DFT results

According to PBE, Li3Ni3AgO8 in R-3m, no. 166 has a density of states N(E) averaged over approximately E_F ± 0.4 eV of 0.465 states/eV per atom, a spin polarization near the Fermi level of 41.74 % and a highest spin moment of any atom of 0.618 μ_B.
At the MACE-MPA-0 (machine-learned potential) level, Si3GeN4SeO in P1, no. 1 (P1 ordering, 38% unlike pairs) shows a volume of 13.5 Å³/atom.
At the PBEsol level, Ga4PBi2Sb in I-42m, no. 121 (uniaxial strain ε = +3% along [001]) shows a strain-induced change in total energy of 4.032 meV atom⁻¹ and a σ (uniaxial, tension positive) of 1.655 GPa.
At the non-SCC DFTB (tight binding) level, SiO2 in C2/c shows a volume of 13.9 Å³/atom. Experimentally, SiO2 (C2/c) has a volume of 17.22 Å³/atom (diffraction).
According to PET-OMat-S (machine-learned potential), Co2NiCu in Cm, no. 8 has a formation energy per atom of 0.10 eV atom⁻¹.
According to HSE06, MgPbS2 in R3m, no. 160 has a computed E_gap of 1.99 eV.
At the PBEsol level, a 2D sheet of Pb2SSe (+0.5% equibiaxial in-plane strain) shows an ionization potential of 4.35 eV.
According to PBEsol, CoAg in Pm-3m, no. 221 has a density of 10.13 g/cm^3, a mean nearest-neighbour (NN) spacing of 2.609 angstrom, an a of 3.013 angstrom and a mean bond length between the Ag site and its 8 nearest neighbours of 2.609 angstrom.
According to rev-vdW-DF2, Hf3ZrCN3 in Pm, no. 6 (remark: doubtful: it includes the strain energy of another functional's geometry) has a formation energy per atom of -1.71 eV atom⁻¹.
According to PBEsol, TiCrC2 in R-3m, no. 166 (under biaxial strain of +1.5% in the (11-20) plane) has a lattice parameter c of 14.64 angstrom, a density of 5.634 g/cm^3, a mean nearest-neighbour (NN) spacing of 2.063 angstrom, a minimum first-shell coordination distance d_min of C of 2.043 angstrom, a first-shell C bond distance (max.) of 2.143 angstrom and an ε_⊥ (normal to the (11-20) plane) of -0.880 %.
At the PBE level, RePt3SSe7 in P3m1, no. 156 (remark: doubtful: it includes the strain energy of another functional's geometry) shows a formation energy per atom of -0.26 eV atom⁻¹.
According to PBE, a 2D sheet of HfSe2 (hafnium diselenide) has an ionization potential of 5.75 eV.
At the r2SCAN level, W2Mo in Cmme, no. 67 (under biaxial strain of +3.6% in the (001) plane) shows a density of states N(E) averaged over approximately E_F ± 0.2 eV of 0.467 states/eV per atom, a strain-induced change in total energy of 61.84 meV atom⁻¹ and a mean in-plane normal stress in the tension-positive convention of 16.26 GPa.
According to PBE+D4, AuAlSSe in R3m (remark: doubtful: it includes the strain energy of another functional's geometry) has a formation energy per atom of -0.43 eV atom⁻¹.
According to PBE, Ti2V2Si3Ge in Pmmm, no. 47 has a formation energy per atom of -0.37 eV atom⁻¹.
According to HSE06@PBE, SnHfO4 in P-421m (-1.5% uniaxial strain along [110]) has a computed lowest direct bandgap of 4.500 eV.
According to PET-OMat-S (machine-learned potential), NbTa2 in P-3m1, no. 164 has a volume of 18.3 Å³/atom.
At the PW91 level, wurtzite indium(III) antimonide shows a volume of 36.7 Å³/atom. As measured, InSb (F-43m) has a volume of 33.98 Å³/atom (diffraction).
According to PBE+U, LaYNi2O6 in Pmc21 has an a of 7.688 angstrom, a unit-cell parameter b of 5.362 angstrom and a lattice parameter c of 5.553 angstrom.
At the r²SCANh level, IrCo3GeSi3 in R3 (+3% uniaxial strain along [11-20]) (remark: doubtful: the step to a band edge, which was taken from another method's bands, may not hold here) shows a computed E_gap of 0.17 eV.
According to HSE06, a 2D sheet of SbBiSeTe2 (remark: doubtful) has an ionization potential of 5.42 eV.
At the PBE level, W2MoO9 in Cmmm, no. 65 (uniaxial strain ε = +2% along [100]) (remark: doubtful: the gap is so narrow that the bands may be inverted) shows a directionally averaged hole effective mass (harmonic mean) of 1.977 m₀.
At the PET-OMat-S (machine-learned potential) level, Ti3Sn in Pm-3m shows a volume of 18.0 Å³/atom.
According to PBE, wurtzite aluminum antimonide in P6_3mc, no. 186 has a computed E_gap of 1.06 eV. In the lab, AlSb (sphalerite, F-43m) shows a band gap of 1.58 eV (300 K, indirect).
At the MEAM (force field) level, Fe7CoNi6 in P4/mmm (+1.2% uniaxial strain along [001]) shows a strain-induced change in total energy of 1.136 meV atom⁻¹ and a σ (uniaxial, tension positive) of 2.684 GPa.
At the rev-vdW-DF2 level, InB2N3 in P63/mmc shows a density of states N(E) averaged over approximately E_F ± 0.4 eV of 0.403 states/eV per atom.
At the HSE06@PBE level, a 2D sheet of MoTe2 (molybdenum ditelluride) (in-plane uniaxial ε = -0.8%, ⊥ shortest lattice translation) shows a computed E_gap of 1.65 eV.
According to PBEsol, ZnMn2Se4 in Fd-3m (+1.5% uniaxial strain along [001]) has a highest spin moment of any atom of 3.537 μ_B, a strain-induced change in total energy of 0.290 meV atom⁻¹ and a σ (uniaxial, tension positive) of 0.481 GPa.
According to PBE, perovskite NaMoO3 (remark: doubtful: it includes the strain energy of another functional's geometry) has a relative total energy (R-3c phase taken as zero) of 6.59 meV atom⁻¹.
At the GFN1-xTB (tight binding) level, 2H-silicon carbide in P6_3mc, no. 186 (initial structure: wurtzite) shows a relative total energy (Cm phase taken as zero) of -483.2 meV atom⁻¹.
At the PET-OMAD-S (machine-learned potential) level, Al5InP6 in P31m, no. 157 shows a bulk modulus B of 79 GPa.
According to SevenNet-l3i5+D3(BJ) (machine-learned potential), Al4TeSe2S in P3m1, no. 156 has a lowest optical phonon frequency at Γ (imaginary shown as negative) of 17.27 1/cm.